DFT-LDA run on MgAl2Se4 [P-42m] finished: V/N = 24.0 Å3/atom
SevenNet-0 (machine-learned potential) run on CaLaRh2 [Fm-3m] finished: lowest ω_opt(Γ) (< 0 if imaginary) = 62.47 cm^-1
HSEsol+SOC run on Co2AlGe2 [P-3m1] finished: lowest ω_opt(Γ) (< 0 if imaginary) = 163.5 cm^-1
hybrid DFT (HSE06) run on Li3Zn [Fm-3m] finished: theoretical energy gap = 0.00 eV
DFT (PBEsol) run on IrCo4 [I4/m] finished: magnetic moment per atom = 1.03 μB per atom
DFT (r2SCAN) run on LiHg2BSe4 [I-4], +3% biaxial strain in the (001) plane, other dimensions held (remark: without LO-TO splitting) finished: highest-frequency Γ mode without LO–TO splitting = 521 cm^-1
SCAN run on BaAl2Se4 [I4/m] (remark: doubtful: it includes the strain energy of another functional's geometry) finished: formation energy per atom = -1.44 eV atom⁻¹
HSE12s run on rock-salt SnP finished: density of electronic states g(E) within roughly 0.2 eV on either side of the Fermi level = 0.290 states/eV per atom, average Fermi velocity = 15.20 10⁵ m/s
DFT (PBEsol) run on Ta2Co [I4/mcm], +1% biaxial strain in the (110) plane finished: strain energy Es = 3.023 meV atom⁻¹, mean in-plane stress σ∥ (positive = tensile) = 3.054 GPa
hybrid DFT (HSE06) run on Ag2CoSnS4 [I-42m], +1.6% equibiaxial strain in (100) finished: V/N = 23.2 Å3/atom
DFT-LDA run on InGa2BP4 [R3m], -0.5% equibiaxial strain in (0001) finished: strain energy Es = 0.549 meV atom⁻¹, mean in-plane stress σ∥ (positive = tensile) = -0.952 GPa
DFT (PBEsol) run on LiMgPtSn [F-43m] finished: V/N = 16.5 Å3/atom [experimental value: volume 16.36 Å³/atom (diffraction)]